DFT results

When PbCd3Se3Te (Pmm2) (-1.5% biaxial strain in the (010) plane) is calculated with MACE-MPA-0+D3(BJ) (machine-learned potential), the E_strain is 1.534 meV/atom and the mean in-plane normal stress in the tension-positive convention is -0.480 GPa.
When LaAgMo2O8 (I-4) (+3% biaxial (001) strain at constant perpendicular cell length) is calculated with DFT-PBEsol, the lowest zone-centre optic mode frequency (negative when imaginary) is 48.79 cm⁻¹, the ⟨ε∞⟩ is 4.732, the zero-frequency electronic refractive index (directional average) is 2.175 and the double refraction (ne − no) is -0.023.
We ran DFT-PBEsol on Sr2AlO3H (I4mm) (at 6 GPa) and found that its theoretical energy band gap is 3.8 eV.
We ran DFT-PBEsol on SbAsV2O8 (P2) (remark: without LO-TO splitting) and found that its highest phonon wavenumber at q = 0 (without LO–TO splitting) is 901 cm⁻¹.
We ran DFT-r2SCAN on Sc4NbV3Si4 (I-42m) (remark: without LO-TO splitting) and found that its highest phonon wavenumber at q = 0 (without LO–TO splitting) is 374 cm⁻¹.
When rock-salt InAs (Fm-3m) is calculated with WC, the density of states within about 0.4 eV of the Fermi energy is 0.518 states/eV per atom.
We ran DFT-PBEsol on GeGa2O4 (Ama2) (remark: doubtful) and found that its hole effective mass mh* harmonically averaged over directions is 2.674 m₀.
We ran DFT-r2SCAN on AgCuGa2SeSTe2 (P1) and found that its atomic volume is 25 Å^3/atom.
When ZnSiAs2 (R3m) is calculated with v2-sregTM, the density of states within about 0.2 eV of the Fermi energy is 0.121 states/eV per atom.
When CsRbThBaS4 (P2/m) (lattice parameters set to CsRbThPbS4 values) is calculated with DFT-r2SCAN (remark: without LO-TO splitting), the highest phonon wavenumber at q = 0 (without LO–TO splitting) is 292 cm⁻¹.
When ordered Ba1.5Sr0.5Ag2Se3 (Cm) (-0.5% equibiaxial strain in (100)) is calculated with PET-OMat-S (machine-learned potential), the atomic volume is 28 Å^3/atom.
When Li2CrO2 (P-3m1) is calculated with PBEsol+U (remark: not the ground state), the atomic volume is 13 Å^3/atom.
We ran B3LYP on AlBP2 (R3m) (+2.4% shear strain between [1-100] and [0001]) and found that its theoretical energy band gap is 1.8 eV.
When HfMgAl2 (P4/mmm) is calculated with DFT-PBEsol, the lowest zone-centre optic mode frequency (negative when imaginary) is 196.9 cm⁻¹, the phonon-limited in-plane resistivity ρab at 300 K is 7.659 μΩ-cm, the phonon-limited resistivity along the c axis at 300 K is 6.863 μΩ-cm, the electron-phonon coupling constant λ is 0.170 and the conduction-electron mean free path at 300 K is 21.64 nm.
We ran DFT-r2SCAN on Sc4La3BiO12 (P1) (-2% equibiaxial strain in (001)) and found that its static relative permittivity is 41.
We ran DFT-HSE06 on Na5LiSb2 (P4/mmm) and found that its mass density is 3.001 g/cm^3, its mean NN distance is 3.195 Å, its mean separation ⟨d⟩ between lithium and its 8 closest neighbors is 3.187 Å and its mean separation ⟨d⟩ between sodium and its 8 closest neighbors is 3.205 Å.
When MgZr3 (Cmcm) is calculated with GAM, the E_form is 0.1 eV atom⁻¹.
We ran CHGNet 0.3.0 (machine-learned potential) on ordered PbSe0.5Te0.5 (R-3m) (-1.5% equibiaxial strain in (0001)) and found that its lowest zone-centre optic mode frequency (negative when imaginary) is 11.93 cm⁻¹.
When LaSeF (P-6m2) is calculated with PET-OMAD-S (machine-learned potential), the elastic stiffness constant C44 is 42.40 GPa, the Voigt-Reuss-Hill Poisson ratio ν_VRH is 0.286, the polycrystalline longitudinal sound velocity is 4.097 km/s, the shear sound speed (polycrystalline) is 2.242 km/s and the Debye temperature ΘD from the average sound velocity is 270.2 K.
We ran PET-OMat-S (machine-learned potential) on ordered Ba0.25Sr0.75S (P4/mmm) (remark: without LO-TO splitting) and found that its highest phonon wavenumber at q = 0 (without LO–TO splitting) is 247 cm⁻¹.
We ran DFT-HSE06 on IrGe2 (Fm-3m) and found that its E_form is -0.3 eV atom⁻¹.
We ran r2SCAN+SOC on Na2AcYS4 (P2/m) (under an applied pressure of 6 GPa) and found that its atomic volume is 22 Å^3/atom.
We ran DFT-PBEsol on BaLaCuS4 (I4mm) and found that its elastic stiffness constant C33 is 126.9 GPa, its elastic stiffness constant C44 is 34.29 GPa, its Voigt-Reuss-Hill Poisson ratio ν_VRH is 0.318, its polycrystalline longitudinal sound velocity is 4.788 km/s, its shear sound speed (polycrystalline) is 2.473 km/s and its Debye temperature ΘD from the average sound velocity is 296.6 K.
When Li2ReBr4Cl2 (P-1) is calculated with r2SCAN+rVV10 (remark: not the ground state), the mass density is 4.509 g/cm^3, the mean NN distance is 2.475 Å, the lattice constant a is 6.410 Å, the b-axis lattice constant is 6.439 Å, the c is 7.078 Å and the mean separation ⟨d⟩ between chlorine and its 3 closest neighbors is 2.481 Å.
When MnWV4 (F-43m) is calculated with DFT-r2SCAN, the total magnetic moment per atom is 0.3 Bohr magnetons per atom.
We ran DFT-PBEsol on YScCu4 (C2/m) and found that its Debye temperature ΘD from the average sound velocity is 287.3 K.
When In2Se (P-3m1) is calculated with HSE03, the density of states within about 0.2 eV of the Fermi energy is 0.266 states/eV per atom and the mean carrier speed at the Fermi energy is 8.265 10⁵ m/s.
We ran DFT (LDA) on TaCuZn2 (P4/mmm) and found that its atomic volume is 13 Å^3/atom.
Measurements on BiO2 (C2/c) find an optical gap of 2.0 eV (at an unstated temperature). When BiO2 (C2/c) is calculated with DFT-PBEsol, the theoretical smallest direct gap is 1.324 eV.
We ran DFT-HSE06 on Cu2GeSTe2 (Imm2) (uniaxial [001] strain of +3%) and found that its theoretical energy band gap is 0.0 eV.
When In4Al2AsPSb4 (C2) (under an applied pressure of 2 GPa) is calculated with DFT-PBEsol (remark: without LO-TO splitting), the highest phonon wavenumber at q = 0 (without LO–TO splitting) is 360 cm⁻¹.
We ran DFT-HSE06 on Ta3P5 (Cmcm) (+3% biaxial (010) strain at constant perpendicular cell length) and found that its density of states within about 0.4 eV of the Fermi energy is 0.391 states/eV per atom, its E_strain is 20.57 meV/atom and its mean in-plane normal stress in the tension-positive convention is 5.495 GPa.